First-principles data

Mo1 Pt1 Si1 in F-43m, no. 216 by PET-OMat-S (machine-learned potential) (remark: without LO-TO splitting) → highest phonon wavenumber at q = 0 (without LO–TO splitting) 217 cm⁻¹
Ag1 Li1 O6 Ta2 in R32, no. 155, +1.5% biaxial strain in the (0001) plane by HSE06@PBE → calculated minimum direct band gap 4.000 eV
SrBrI, sheet by HSEsol → calculated electronic band gap 5.49 eV
ordered Hf0.5Ti0.5Si in Cmmm, no. 65 by PW91 (remark: doubtful: it includes the strain energy of another functional's geometry) → ΔH_f -0.44 eV/atom
ordered Mg0.4Zn0.6O in Imm2, no. 44, +3% biaxial strain in the (010) plane, other dimensions held by rigid-ion Morse (force field) → strain energy 19.30 meV per atom, mean in-plane stress σ_∥ (positive = tensile) 8.145 GPa
Co3 Mn1 in R-3m, no. 166, -1.5% biaxial strain in the (0001) plane, other dimensions held by revPBE → electronic DOS in a window of about ±0.2 eV centered on the Fermi energy 1.152 states/eV per atom, mean carrier speed at the Fermi energy 2.862 10⁵ m/s, DOS spin polarization near E_F -39.03 %, highest spin moment of any atom 2.763 μB; vs experiment: unstrained Co0.75Mn0.25 (alloy, Fm-3m): ordered moment 0.6 μB (for Co, average moment)
Cd3STe2 in P-3m1 by WC → ΔH_f -0.33 eV/atom
AlB2-type TiB2 in P6/mmm, no. 191 by LDA → V/N 8.2 Å³ per atom; vs experiment: volume 8.55 Å³/atom (diffraction)
ordered Hf0.5Ti0.5O2 in I41/amd, no. 141 by SevenNet-0 (machine-learned potential) → V/N 10.1 Å³ per atom
trigonal Cs3Sb2Br9 in P-3m1, no. 164, +2% uniaxial strain along [1-100] by r²SCAN (remark: without LO-TO splitting) → highest phonon wavenumber at q = 0 (without LO–TO splitting) 206 cm⁻¹; vs experiment: unstrained Cs3Sb2Br9 (trigonal layered halide perovskite, P-3m1): highest zone-centre phonon 210.9 cm⁻¹ (powder, Raman scattering)
ordered TiSi0.625Ge0.375 in Pm, no. 6 by GGA-PBE → lattice parameter a 7.449 Å, lattice parameter b 3.531 Å, c 9.649 Å, density 4.942 g/cm3, average distance from each atom to its closest neighbor 2.592 Å, lattice angle β of the conventional cell 101.1 deg
3C-Ag by revPBE (remark: doubtful) → electronic DOS in a window of about ±0.2 eV centered on the Fermi energy 0.259 states/eV per atom, mean carrier speed at the Fermi energy 14.41 10⁵ m/s